DFT results

Cr<sub>4</sub>Al<sub>11</sub> (space group P-1, No. 2) | r2SCAN | lattice constant a 5.060 Å | lattice constant b 5.107 Å | lattice constant c 8.922 Å | density 3.842 g/cm³ | mean distance to the nearest neighbour 2.504 Å | shortest distance from Cr to its first shell of neighbours 2.450 Å
ZrCr<sub>2</sub>AlC<sub>2</sub> (space group P6<sub>3</sub>/mmc, No. 194) | r2SCAN | transverse speed of sound in a polycrystal 4.336 km/s | elastic Debye temperature 615.5 K
Hf<sub>3</sub>Ti<sub>2</sub>C<sub>2</sub>N<sub>3</sub> (space group R3m, No. 160) | PBEsol | density 10.61 g/cm³ | mean distance to the nearest neighbour 2.203 Å | lattice constant a 3.146 Å | lattice constant c 38.19 Å | mean distance from the Ti site to its 6 nearest neighbours 2.185 Å
Ni<sub>2</sub>CuTi<sub>5</sub> (space group Imm2, No. 44), lattice parameters set to Ni<sub>2</sub>CuAl<sub>5</sub> values | rev-vdW-DF2 | density of states within about 0.2 eV of the Fermi level 1.331 states/eV per atom
RuNi<sub>3</sub>Rh<sub>3</sub>Al (space group R3m, No. 160), lattice parameters set to RuNi<sub>3</sub>Cu<sub>3</sub>Al values | r2SCAN | mean distance to the nearest neighbour 2.380 Å | mean distance from the Rh site to its 14 nearest neighbours 2.636 Å
In (space group R-3m, No. 166) | r2SCAN | volume 26 Å³/atom [experimental value: In (I4/mmm): volume = 26.02 Å³/atom (diffraction)]
Ti<sub>3</sub>VTe<sub>6</sub> (space group R-3, No. 148) | PBEsol | lowest optical phonon at the zone centre (negative if imaginary) 81.78 cm⁻¹
ordered Cd<sub>0.4</sub>Hg<sub>0.4</sub>Zn<sub>0.2</sub>Se<sub>0.6</sub>S<sub>0.4</sub> (space group Cm, No. 8), +2% isotropic strain within the (100) plane | HSE06 | lattice constant a 13.99 Å | lattice constant b 4.279 Å | lattice constant c 10.56 Å | density 6.101 g/cm³ | mean distance to the nearest neighbour 2.542 Å | shortest distance from Hg to its first shell of neighbours 2.574 Å
Ru5Rh3 (space group Im-3m) | PBEsol | magnetic moment 0.3 μB/atom
ordered In<sub>0.125</sub>Ga<sub>0.375</sub>Al<sub>0.5</sub>As (space group R3m, No. 160) | HSE06 | density 4.549 g/cm³ | mean distance to the nearest neighbour 2.465 Å | lattice constant a 4.051 Å | lattice constant c 79.46 Å | mean distance from the As site to its 4 nearest neighbours 2.482 Å
AgCu3Al6 (space group P3m1), on the lattice of CoCu3Al6 | mBEEF | density of states within about 0.2 eV of the Fermi level 0.219 states/eV per atom
MoRuCo (space group Amm2, No. 38), +1% biaxial strain parallel to (001), zero out-of-plane strain | LDA | density of states within about 0.2 eV of the Fermi level 1.052 states/eV per atom
K<sub>2</sub>Au<sub>2</sub>TiTe<sub>4</sub> (space group C222, No. 21) | WC (remark: doubtful: it includes the strain energy of another functional's geometry) | formation energy -0.5 eV/atom
In<sub>2</sub>Ge<sub>2</sub>Te<sub>7</sub> (space group C2/m, No. 12) | MACE-MPA-0 (machine-learned potential) | lowest optical phonon at the zone centre (negative if imaginary) -46.75 cm⁻¹
delta-VPO<sub>5</sub>, -1% uniaxial strain parallel to [001] | PBEsol (remark: without LO-TO splitting) | highest zone-center phonon 1188 cm-1
RhB (space group P6<sub>3</sub>/mmc, No. 194) | LDA | volume 10 Å³/atom